Crystal  Symmetry  Case  experiment  Theory  Remark  Result
PtRh3Y4  #123  -  -  PBEsol+DMFT  -  calculated band gap 0.00 eV
Mn4Ni5  I4/mmm  -  -  PBEsol+DMFT  not the ground state  largest lasting moment of a d shell in the paramagnet 3.233 μB; largest instantaneous moment of a d shell 3.464 μB
InYOS2  #129  -  -  PBEsol  -  bulk modulus 84 GPa
Nb2TaMo  Fm-3m  -  -  PBEsol  -  bulk modulus 213 GPa
Cu3Ag2  #139  -  -  PET-MAD-S 1.6 (machine-learned potential)  -  bulk modulus 115 GPa
Ag5InF8  C2/m  -  -  PBEsol  doubtful: the gap is so narrow that the bands may be inverted  mean electron effective mass 0.54 electron masses
GaAlBe2Si2P6  #1  -  -  r2SCAN  -  formation energy -0.48 eV per atom
Co4Ir3  #160  -  -  HSE06  -  net magnetic moment 1.23 μB per atom
IrB2 (iridium diboride)  #59  at 5 GPa  -  PET-OMat-S (machine-learned potential)  -  volume 9.4 Å³ per atom
orthorhombic barium metasilicate  -  at 1.5 GPa  -  r2SCAN  -  mean electron effective mass 0.43 electron masses
Zr5Cr  Cmmm  -  -  r2SCAN  -  formation energy 0.11 eV per atom
In4Ca2SrO9  #155  -  -  TASK  -  calculated band gap 3.19 eV
NiAs-type MgTe  P63/mmc  -  MgTe (P63mc): volume = 32.42 Å³/atom (diffraction)  PBEsol  -  volume 25.8 Å³ per atom
Sc3Fe2Cu  P4/mmm  -  -  PBEsol  -  formation energy -0.17 eV per atom
Co4MoTi3  #166  -  -  PBEsol  -  density of states within about 0.2 eV of the Fermi level 1.056 states/eV per atom; spin polarisation near the Fermi level 5.87 %; largest spin moment on one atom 1.183 μB
Hg2Cd4SeTe5  #8  -  -  MACE-MPA-0 (machine-learned potential)  -  formation energy -0.40 eV per atom
CrTi2  #139  -1.5% biaxial strain in the (001) plane  -  MACE-MPA-0 (machine-learned potential)  -  energy relative to the unstrained cell 4.269 meV/atom; mean in-plane stress, positive in tension -3.157 GPa
PbMn2Cl6  P-31m  -  -  PBEsol  -  longitudinal speed of sound in a polycrystal 3.828 km/s; transverse speed of sound in a polycrystal 1.872 km/s; elastic Debye temperature 214.9 K
Ga2Ru  #123  -  -  MACE-MPA-0 (machine-learned potential)  -  volume 16.7 Å³ per atom
Ta2W3Ga  Cmmm  -  -  r2SCAN  -  volume 16.3 Å³ per atom
Al3GaO4  C2  -1% biaxial strain in the (001) plane  -  HSE12  -  calculated band gap 3.50 eV
Ni2PtMn  #123  -  -  PBEsol  -  density 12.62 g/cm³; mean distance to the nearest neighbour 2.576 Å; lattice constant a 3.644 Å; lattice constant c 3.641 Å; mean distance from the Mn site to its 12 nearest neighbours 2.576 Å
CuBaSO  #47  -0.75% uniaxial strain along [001]  -  HSE03+SOC  -  density of states within about 0.2 eV of the Fermi level 0.237 states/eV per atom; mean Fermi velocity 6.410 10⁵ m/s; energy relative to the unstrained cell 0.191 meV/atom; uniaxial stress, positive in tension -0.350 GPa
Al2TiO5 (aluminum titanate)  #58  at 10 GPa  -  vdW-DF-C09  -  calculated band gap 3.80 eV
Al5Cu3Ag2  #8  -0.8% biaxial strain in the (100) plane  -  LDA  -  density of states within about 0.2 eV of the Fermi level 0.229 states/eV per atom
SnMnTl2Te4  #121  -  -  MACE-MPA-0 (machine-learned potential)  -  formation energy -0.27 eV per atom
KSbF6  Fm-3m  -  -  PBEsol  -  mean electron effective mass 1.11 electron masses
BiMg5Ga2  #139  +0.8% biaxial strain in the (001) plane  -  HSE06  -  density of states within about 0.2 eV of the Fermi level 0.392 states/eV per atom
Co2NbTaSi4  #115  -  -  r2SCAN  -  volume 13.2 Å³ per atom
CrB  Cmcm  +1.5% shear strain between [001] and [100]  -  rev-vdW-DF2  -  density of states within about 0.2 eV of the Fermi level 0.676 states/eV per atom; mean Fermi velocity 3.336 10⁵ m/s
CuRh2Zr3  #123  -  -  r2SCAN  -  formation energy -0.59 eV per atom
Al4Co3Pt  #229  -  -  HISS  -  calculated band gap 0.00 eV